Simulation summary

Q: What does DFT-PBE give for orthorhombic Cu₃Sn (space group Pmmn) (under biaxial strain of +1.6% in the (001) plane)?
A: The longest Cu bond length in the first coordination shell is 2.931 angstrom and the ε⊥ (normal to the (001) plane) is -2.398 %.

Q: What does PET-MAD-S 1.6 (machine-learned potential) give for spinel Co₃O₄ (-0.75% [001] uniaxial strain)?
A: The energy relative to the unstrained structure is 0.099 meV/atom and the σ_uniaxial (tensile > 0) is -0.528 GPa.

Task: estimate the mBJ result for monoclinic InGaO₃ (space group C2/m) (under an applied pressure of 8 GPa).
Answer: average electron effective mass 0.31 m_e

Q: What does GFN1-xTB (tight binding) give for rhombohedral PbSi₃C₄ (space group R3m) (in the GeSi₃C₄ lattice) (remark: doubtful: it relaxed to a cell whose proportions differ from the given one's by over 8%)?
A: The calculated Eg is 0.00 eV.

Q: What does PET-MAD-S 1.6 (machine-learned potential) give for tetragonal ordered Ti₀.₅Zr₀.₅N (space group P4/mmm) (under an applied pressure of 8 GPa) (remark: without LO-TO splitting)?
A: The highest phonon wavenumber at q = 0 (without LO–TO splitting) is 571 cm-1.

Task: estimate the SevenNet-l3i5 (machine-learned potential) result for TiN (under biaxial strain of +2.4% in the (001) plane).
Answer: atomic volume 9.9 Å³ per atom
Experimentally, unstrained TiN (Fm-3m) has a volume of 9.49 Å³/atom (diffraction).

Q: What does DFT-PBE give for tetragonal Ta₂W₂CN₃ (space group P4/mmm) (under an applied pressure of 8 GPa)?
A: The atomic volume is 10.4 Å³ per atom.

Q: What does PBE+U give for monoclinic Gd₂Zn₂P₃ (space group C2/m)?
A: The formation energy from the elements is -0.87 eV/atom.

Task: estimate the SevenNet-0+D3(BJ) (machine-learned potential) result for monoclinic Cd₂Mn₂SeTe₃ (space group Cm) (under biaxial strain of +1.5% in the (001) plane).
Answer: energy relative to the unstrained structure 1.428 meV/atom and average in-plane stress (tensile positive) 0.480 GPa

Q: What does DFT-PBEsol give for YGaO3 (space group R32) (remark: doubtful)?
A: The reciprocal of the direction-averaged inverse hole effective mass is 1.984 m_e.

Task: estimate the DFT-PBE result for rhombohedral ordered PbS₀.₆Te₀.₄ (space group R3̄m) (under biaxial strain of +1.6% in the (0001) plane).
Answer: atomic volume 30.7 Å³ per atom

Task: estimate the DFT-PBEsol result for monoclinic ordered Ta₀.₇₅Nb₀.₂₅C (space group C2/m) (under biaxial strain of +1% in the (001) plane).
Answer: atomic volume 11.1 Å³ per atom